Computed values

compound & symmetry & case & method & volume [Å³ per atom] & measured \\
\hline
Co₃MnV₂ & P-3m1 & - & r2SCAN+rVV10 & 11.8 & - \\
BaGa2MoS6 & Pc & - & DFT-r2SCAN & 25.4 & - \\
Y2O2(O2) & C2/m & - & r2SCANh & 12.4 & Y2O2(O2) (P21/c): volume 17.16 Å³/atom (diffraction) \\
Sr3Au2O4 & Pnnm & - & DFT-r2SCAN & 18.1 & - \\
Mn₄NiCaN₄ & P2₁/m & - & DFT-r2SCAN & 11.7 & - \\
Rh₂Si₂Se & P-4m2 & nonmagnetic calculation & r2SCAN+rVV10 & 17.6 & - \\
BaYO₄B & C2/m & - & DFT-r2SCAN & 13.9 & - \\
AuCrSnTe5 & Pm & - & r2SCAN+rVV10 & 29.0 & - \\